Simulation summary

When CdCoO2 in Pmc21 (spins ferromagnetic) is calculated with DFT (PBE), the theoretical band gap E_g is 0.00 eV.
When CaSrSn2O6 in Fm-3m is calculated with DFT (PBE), the theoretical band gap E_g is 1.30 eV.
We ran DFT (r2SCAN) on Sc2GeSi in Amm2 (-0.5% biaxial strain in the (001) plane) and found that its theoretical band gap E_g is 0.00 eV.
When α-GaAsO4 (+1.6% biaxial strain in the (10-10) plane, other dimensions held) is calculated with HSE06@PBE, the theoretical band gap E_g is 5.08 eV.
When Ba2HgFeS4 in P4/mmm (+1% biaxial strain in the (110) plane) is calculated with HSEsol, the theoretical band gap E_g is 0.00 eV.
We ran PBE+D3(BJ) on LiCuO in I4/mmm and found that its theoretical band gap E_g is 1.39 eV.
We ran r2SCAN+D3(BJ) on In2CS in P3m1 and found that its theoretical band gap E_g is 0.00 eV.
When GaAlN2 in Pmn21 (+2.4% uniaxial strain along [100]) is calculated with WC, the theoretical band gap E_g is 2.73 eV.
We ran DFT (r2SCAN) on GeSi4C5 in I-4m2 (+0.8% biaxial strain in the (001) plane) and found that its theoretical band gap E_g is 1.73 eV.
We ran HSE06@PBE on MgSn2GeO4 in Cm and found that its theoretical band gap E_g is 2.40 eV.
When Ba2SrTi3O9 in Cmmm (+2.4% uniaxial strain along [100], other dimensions held) is calculated with DFT (PBEsol), the theoretical band gap E_g is 1.68 eV.
We ran hybrid DFT (HSE06) on CsRbMnH6 in F-43m (remark: doubtful: the step to a band edge, which was taken from another method's bands, may not hold here) and found that its theoretical band gap E_g is 4.44 eV.
We ran DFT (PBEsol) on Tl3Pb in P63/mmc and found that its theoretical band gap E_g is 0.00 eV.
When Ga4PBi2Sb in I-42m (+4.5% uniaxial strain along [001]) is calculated with DFT (PBEsol), the theoretical band gap E_g is 0.00 eV.
When La2YTaO7 in Cmmm is calculated with hybrid DFT (HSE06), the theoretical band gap E_g is 4.71 eV.
When PbCdSSe in R3m (at 2 GPa) is calculated with LDA (VWN), the theoretical band gap E_g is 0.39 eV.
In experiments on unstrained NbC0.5 (alloy, orthorhombic), the band gap is 0 eV (a metal, no gap). When Nb2C in P-3m1 (+0.75% shear strain between [11-20] and [0001]) is calculated with DFT (PBE), the theoretical band gap E_g is 0.00 eV.
Experiment gives Hf (P63/mmc) a band gap of 0 eV (a metal, no gap). When Hf in P6/mmm is calculated with LAK, the theoretical band gap E_g is 0.00 eV.
We ran HSE06@PBE on Pb2AlNbO6 in P4/mmm (+1% uniaxial strain along [110]) and found that its theoretical band gap E_g is 2.45 eV.
We ran DFT (PBEsol) on Hg3Sb in Pmmm (at 8 GPa) and found that its theoretical band gap E_g is 0.00 eV.
We ran r2SCAN+rVV10 on In2SeS in Pnma and found that its theoretical band gap E_g is 1.06 eV.
When MoWN2 in P-6m2 (+0.8% biaxial strain in the (10-10) plane) is calculated with DFT (r2SCAN), the theoretical band gap E_g is 0.00 eV.
When an isolated sheet of InGaS2 (on the lattice of InGaSe2) is calculated with HSEsol, the theoretical band gap E_g is 1.84 eV.
We ran SCAN on LuY in R-3m and found that its theoretical band gap E_g is 0.00 eV.